Calculated properties

Fe<sub>3</sub>CoMn<sub>2</sub> intermetallic in P4/mmm by DFT (PBEsol) (remark: doubtful) => lowest optical phonon at the zone centre (negative if imaginary) 126.8 cm⁻¹
fct CoPt by r2SCAN+SOC => density of states within about 0.2 eV of the Fermi level 0.790 states/eV per atom, largest spin moment on one atom 2.136 μB, largest orbital moment on one atom, in size 0.103 μB; vs measured: ordered moment = 1.7 μB (for Co, on a powder)
δ-GaSe in P63mc, +2% uniaxial strain along [11-20] by CHGNet 0.3.0+D3(BJ) (machine-learned potential) (remark: without LO-TO splitting) => top optical phonon 204 cm-1; vs measured: unstrained GaSe (ε, P-6m2): highest zone-centre phonon = 308 cm⁻¹ (298 K, A1' mode, Raman)
SrPd7 in Fm-3m by SevenNet-l3i5 (machine-learned potential) => bulk modulus 131 GPa
KHS in P2<sub>1</sub>/m, biaxial ε<sub>∥</sub> = +2.4%, (001) plane by r2SCAN+D3(BJ) => volume 23.3 Å³/atom
Mg2LaNbO6 in I4/m by DFT (r2SCAN) (remark: doubtful) => hole mass (harmonic mean over directions) 1.386 m_e
orthorhombic KNbO<sub>3</sub>, biaxial ε<sub>∥</sub> = +1.2%, (001) plane by DFT (r2SCAN) => energy relative to the unstrained cell 3.911 meV/atom, mean in-plane stress, positive in tension 3.939 GPa
GaSi5 in P-6m2 by HSE12s => calculated band gap 0.00 eV